| Compound | Symmetry | Case | lab value | Theory | Remark | Result |
|---|---|---|---|---|---|---|
| HoSb$_2$O$_4$Cl | P4/mmm, #123 | - | - | DFT-PBEsol | - | highest spin moment of any atom 3.820 μ_B |
| CsUAuS$_3$ | Cmcm, #63 | - | - | DFT-HSE06 | - | highest spin moment of any atom 2.023 μ_B |
| CrTe$_2$ | Pnnm, #58 | - | - | DFT-HSE06 | not the ground state | highest spin moment of any atom 3.054 μ_B |
| VBr$_3$ | C2/m, #12 | spins antiparallel between neighbouring (001) planes | - | DFT (LDA) | - | highest spin moment of any atom 1.839 μ_B |
| ErNiSb | F-43m, #216 | fixed ErNiBi cell | - | DFT-HSE06 | - | highest spin moment of any atom 3.021 μ_B |
| La2FeCoO6 | R-3 | -2.25% uniaxial strain along [0001] | - | DFT-PBEsol | - | highest spin moment of any atom 3.348 μ_B; E$_{strain}$ 4.197 meV/atom; σ$_{uniaxial}$ (tensile > 0) -5.383 GPa |
| fergusonite CeNbO$_4$ | - | - | - | SOGGA | - | highest spin moment of any atom 0.775 μ_B |
| BaSrTiRuO$_6$ | F-43m, #216 | +3% [111] uniaxial strain | - | DFT-HSE06 | - | highest spin moment of any atom 1.485 μ_B |
| KV$_2$S$_2$O | P4/mmm, #123 | biaxial ε$_∥$ = +1.6%, (001) plane | - | DFT (LDA) | doubtful: differences from other cells or methods may come from unequal k-meshes, smearings or other settings | highest spin moment of any atom 1.883 μ_B |
| SrMnSb$_2$ | P4/nmm, #129 | - | SrMnSb2 (orthorhombic Pnma): ordered moment 4 μB (single crystal, for Mn, 80 K, single-crystal neutron diffraction) | HISS | - | highest spin moment of any atom 4.542 μ_B |
| Mg$_7$MnO$_8$ | P4/mmm, #123 | - | - | mBJ | - | highest spin moment of any atom 4.494 μ_B; median energy of optical transitions 13.46 eV |
| FeTeCl7 | P1 | at 8 GPa | - | rev-vdW-DF2 | - | highest spin moment of any atom 3.598 μ_B |
| MgMn$_2$Hg$_2$Te$_5$ | Cm, #8 | FM | - | DFT-r2SCAN | - | highest spin moment of any atom 4.416 μ_B |
| CrSnO2 | P63/mmc | spins parallel | - | MS0 | - | highest spin moment of any atom 2.865 μ_B |
| ordered PtReSe$_{2.5}$Te$_{1.5}$ | P3m1, #156 | - | - | DFT (LDA) | doubtful | highest spin moment of any atom 0.004 μ_B |
| YNi$_2$TaO$_6$ | R3, #146 | fixed ScNi$_2$TaO$_6$ cell | - | TASK | - | highest spin moment of any atom 1.602 μ_B |
| Na2BiFeO4 | P2/m | keeping the Na2TlFeO4 lattice | - | DFT-HSE06 | - | highest spin moment of any atom 4.145 μ_B |
| pyrochlore Y$_2$V$_2$O$_7$ | - | at 4.5 GPa | - | DFT-HSE06 | - | highest spin moment of any atom 0.995 μ_B |
| Ba$_2$ScFeO$_6$ | P4/mmm, #123 | two-up, one-down spin sequence | - | rVV10 | - | highest spin moment of any atom 2.466 μ_B |
| Ni$_2$GeO$_4$ | Fd-3m, #227 | - | ordered moment 2.2 μB (spinel, for Ni, neutron diffraction) | DFT-r2SCAN | - | highest spin moment of any atom 1.658 μ_B |
| FePdSe$_4$ | C2/m, #12 | all spins aligned parallel | - | rev-vdW-DF2+SOC | - | highest spin moment of any atom 1.233 μ_B; largest absolute orbital contribution to an atom's magnetic moment 0.080 μ_B |
| VAlF$_5$ | Immm, #71 | - | - | DFT (LDA) | - | highest spin moment of any atom 2.183 μ_B |
| ordered PtZrMo$_{0.5}$W$_{0.5}$S$_6$ | C2, #5 | - | - | DFT-HSE06 | - | highest spin moment of any atom 2.108 μ_B |
| Sr$_3$Li$_2$Fe$_2$O$_5$Se$_2$ | I4/mmm, #139 | - | - | DFT-HSE06 | - | highest spin moment of any atom 4.203 μ_B |